Calculated properties

According to HSE06 hybrid DFT, Rh3AgCu2Al2 in Pmmm (-0.8% uniaxial strain along [010]) has a calculated band gap of 0.0 eV. According to HSE06 hybrid DFT, chalcopyrite copper aluminum disulfide (remark: doubtful: the result may have an error that comes from the set-up or the analysis) has an electron effective mass of 0.30 electron masses. Experimentally, it has an electron mass of 0.12 m_e (single crystal, exciton reflectivity analysis). At the MS-PBEl level, monoclinic AgCd2GaS4 in Pm shows a volume of 24 Å³ per atom. In experiments on AgCd2GaS4 (Pmn21), the volume is 23.30 Å³/atom (293 K, diffraction). According to r2SCAN meta-GGA, Fe2Co5Ni3 in C2/m has a density of states within about 0.2 eV of the Fermi level of 0.836 states/eV per atom, a spin polarisation near the Fermi level of -65.72 % and a largest spin moment on one atom of 2.852 μB. According to optB88-vdW, AuNi2InSn4 in P-3m1 has a density of states within about 0.2 eV of the Fermi level of 0.423 states/eV per atom. According to rVV10, monoclinic C2H6Cd in P21/c (at 2 GPa) has a volume of 9 Å³ per atom. Measurements on C2H6Cd (P21/c) at ambient pressure find a volume of 11.16 Å³/atom (150 K, diffraction). According to RPA@r2SCAN, hexagonal CaAgAs in P-6m2 has a formation energy of -0.7 eV per atom. According to TM, hexagonal SrPtAg4 in P-6m2 has a volume of 20 Å³ per atom. At the r2SCAN meta-GGA level, monoclinic ZrTi2SnS8 in C2/m shows a formation energy of -1.3 eV per atom. According to WC, Sr4IrAg3 in R-3m has a density of states within about 0.2 eV of the Fermi level of 0.525 states/eV per atom. According to MN15-L, 2H-YCuO2 has a median energy of the optical transitions of 6.649 eV. According to PET-MAD-S 1.6 (machine-learned potential), monoclinic CsSnH in P21/m has a volume of 34 Å³ per atom. According to WC, ZnIn2PbAs4 in I-42m has a calculated band gap of 0.0 eV. According to r2SCAN meta-GGA, tetragonal Mg3Cd2ZnTe6 in P-4m2 has a formation energy of -0.8 eV per atom. At the DFT-LDA level, tetragonal TaMnAl2 in P4/mmm shows a volume of 14 Å³ per atom. According to MVS, Fe5Te4 in I4/m has a density of states within about 0.2 eV of the Fermi level of 0.439 states/eV per atom, a spin polarisation near the Fermi level of -3.03 % and a largest spin moment on one atom of 2.868 μB. At the HSE06 hybrid DFT level, monoclinic Nb2MoO8 in C2/m shows a calculated band gap of 0.8 eV. According to RPA@PBEsol, CrFe2Al in F-43m (remark: doubtful: it includes the strain energy of another functional's geometry) has a formation energy of -0.1 eV per atom. At the DFT-LDA level, tetragonal MnCoFe2 in P4/mmm shows a calculated band gap of 0.0 eV. According to DFT (PBEsol), tetragonal Cs2GeCl5Br in I4mm has a volume of 30 Å³ per atom. According to r2SCAN+D3(BJ), C6H8As2 in P21/c (at 2 GPa) has an electron effective mass of 0.38 electron masses. At the DFT-LDA level, triclinic C20H10N2 in P-1 (at 4 GPa) shows an electron effective mass of 2.00 electron masses. At the r2SCAN meta-GGA level, MnFe2Si in P42/mmc shows a calculated band gap of 0.0 eV. At the r2SCAN meta-GGA level, rhombohedral GST124 in R-3m (+4.5% biaxial strain in the (0001) plane, other dimensions held) (remark: doubtful) shows an energy relative to the unstrained cell of 36.43 meV/atom.